α-Fe by r2SCAN => V/N 12 Å³ per atom; vs experiment: volume 11.64 Å³/atom (10 K, diffraction)